Calculated properties

We ran AM05 on MgZnSn2Se3Te (space group Cm) and found that its volume is 27 Å³ per atom.

We ran PET-OMat-S (machine-learned potential) on orthorhombic WTiC2 (space group #38) and found that its volume is 11 Å³ per atom.

When rhombohedral tantalum diselenide (space group #166) (+1% (0001) biaxial strain) is calculated with revTPSS, the density of states within about 0.2 eV of the Fermi level is 0.573 states/eV per atom and the mean Fermi velocity is 4.725 10⁵ m/s.

We ran DFT (PBEsol) on cubic LuZr3N4 (space group #221) and found that its Poisson's ratio (Hill average) is 0.231, its longitudinal speed of sound in a polycrystal is 7.343 km/s, its transverse speed of sound in a polycrystal is 4.343 km/s and its elastic Debye temperature is 625.6 K.

When cubic BaSrAuAs (space group #216) (in the BaSrAuSb lattice) is calculated with HSE06 hybrid DFT, the calculated band gap is 0.9 eV.

We ran vdW-DF2 on NbAl (space group Fd-3m) (on the lattice of WAl) (remark: without LO-TO splitting) and found that its highest zone-center phonon frequency is 327 cm⁻¹.

We ran HSE06 hybrid DFT on rhombohedral indium(III) oxide (space group #148) (+0.75% shear deformation between [11-20] and [1-100]) and found that its calculated band gap is 2.7 eV. Experimentally, unstrained In2O3 (cubic, Ia-3) has a band gap of 2.8 eV (direct).

When Ag2TlBSe4 (space group I-4) is calculated with r2SCAN meta-GGA, the density is 6.440 g/cm³, the mean distance to the nearest neighbour is 2.301 Å, the lattice constant a is 5.929 Å, the lattice constant c is 10.96 Å and the mean distance from the Tl site to its 4 nearest neighbours is 2.702 Å.

We ran SCAN+rVV10 on monoclinic BaPb2Br5Cl (space group #8) and found that its mean electron effective mass is 0.78 electron masses.

We ran r2SCAN meta-GGA on rhombohedral CuSiAsSe (space group #160) (remark: without LO-TO splitting) and found that its highest zone-center phonon frequency is 457 cm⁻¹.

When tetragonal NaBZrO4 (space group #82) is calculated with r2SCAN meta-GGA, the lowest optical phonon at the zone centre (negative if imaginary) is 119.4 cm⁻¹.

When BaSiCl4F2 (space group I4/mmm) is calculated with r2SCAN meta-GGA (remark: doubtful), the mean electron effective mass is 0.62 electron masses.

We ran r2SCAN meta-GGA on cubic ScCo2Sn (space group #225) (at p = 10 GPa) (remark: without LO-TO splitting) and found that its highest zone-center phonon frequency is 292 cm⁻¹.

When cubic calcium hexafluorozirconate is calculated with TM, the formation energy is -3.9 eV per atom.

We ran r2SCAN-L on orthorhombic Sc2HfTe4 (space group #65) and found that its volume is 28 Å³ per atom.

We ran HSE06 hybrid DFT on tetragonal In3N2P (space group #119) and found that its formation energy is 0.1 eV per atom.

When tetragonal Ir3PtGa4 (space group #123) is calculated with DFT (PBEsol), the formation energy is -0.4 eV per atom.

When GeSi5 (space group P3m1) (-2.25% biaxial strain in the (0001) plane) is calculated with Hartree-Fock, the calculated smallest direct gap is 7.982 eV.

We ran DFT (PBEsol) on monoclinic FeRu2Co3Ga6 (space group #12) and found that its formation energy is -0.3 eV per atom.

When orthorhombic Ca2ThS4 (space group #65) (ε = -4.5% along [001], all other strain components zero) is calculated with MS-PBEl, the energy relative to the unstrained cell is 19.28 meV/atom and the uniaxial stress, positive in tension is -4.833 GPa.

We ran r2SCAN+D3(BJ) on monoclinic MgPd2Ag (space group #12) and found that its calculated band gap is 0.0 eV.

When tetragonal Al2NP (space group #115) is calculated with DFT (PBEsol), the lowest optical phonon at the zone centre (negative if imaginary) is 209.8 cm⁻¹.

We ran DFT (PBEsol) on rhombohedral Sc2InAl2N5 (space group #166) and found that its mean electron effective mass is 0.40 electron masses.

We ran r2SCAN-L on hexagonal Ti4GeC2P (space group #187) and found that its volume is 13 Å³ per atom.

When YPdZn (space group Cmcm) is calculated with DFT-LDA (remark: doubtful: it includes the strain energy of another functional's geometry), the formation energy is -0.7 eV per atom.

We ran DFT (PBEsol) on rhombohedral AuSbF6 (space group #148) (remark: doubtful) and found that its lowest optical phonon at the zone centre (negative if imaginary) is 46.46 cm⁻¹.

We ran r2SCAN meta-GGA on trigonal ScZrSnC (space group #164) and found that its formation energy is -0.9 eV per atom.

We ran WC on orthorhombic Co4Ni (space group #71) and found that its density of states within about 0.2 eV of the Fermi level is 1.143 states/eV per atom, its spin polarisation near the Fermi level is -73.05 % and its largest spin moment on one atom is 1.708 μB.

We ran r2SCAN meta-GGA on alpha-zinc pyrovanadate and found that its lattice constant a is 7.470 Å, its lattice constant b is 8.263 Å, its lattice constant c is 10.10 Å, its density is 3.950 g/cm³, its mean distance to the nearest neighbour is 1.741 Å and its β of the conventional cell is 111.6 °. Measurements on Zn2V2O7 (C2/c) find a = 7.434, b = 8.325, c = 10.095 Å (powder X-ray diffraction, on the paper's own axes).

We ran r2SCAN meta-GGA on ZrAuAl (space group Amm2) and found that its calculated band gap is 0.0 eV.

We ran r2SCAN meta-GGA on orthorhombic Na4Li2PSb (space group #38) and found that its formation energy is -0.5 eV per atom.

We ran DD-PBE0 on BN (space group P-6m2) (+1.5% uniaxial strain along [0001], other dimensions held) and found that its calculated band gap is 6.5 eV. In the lab, unstrained BN (P-6m2) shows an optical gap of 6.04 eV (deep-UV cryogenic micro-photoluminescence of the exciton).